{"formula": "TlErS2", "sg": "R-3m", "measured": "volume = 25.43 Å³/atom (diffraction)", "xc": "PBEsol", "volume [Å³/atom]": 24.5}
{"formula": "AlPtTcTi", "sg": "F-43m", "xc": "PET-OMat-S (machine-learned potential)", "volume [Å³/atom]": 14.6}
{"formula": "RbAuC2", "sg": "P4/mmm", "xc": "CAM-B3LYP", "volume [Å³/atom]": 27.3}
{"formula": "BiRuCa2O6", "sg": "C2/m", "xc": "PBEsol", "volume [Å³/atom]": 13.3}
{"formula": "W3S4Se2", "sg": "P3m1", "xc": "r²SCAN+D3(BJ)", "volume [Å³/atom]": 19.3}
{"formula": "CdGeI4", "sg": "C2/m", "xc": "r²SCAN+rVV10", "volume [Å³/atom]": 35.9}
{"formula": "Cu2NiSn", "sg": "R3m", "measured": "Cu2NiSn (Fm-3m): volume = 13.26 Å³/atom (diffraction)", "xc": "PBEsol", "volume [Å³/atom]": 13.3}
{"formula": "ZnSn2HgSe4", "sg": "P2/m", "xc": "PBEsol", "volume [Å³/atom]": 23.3}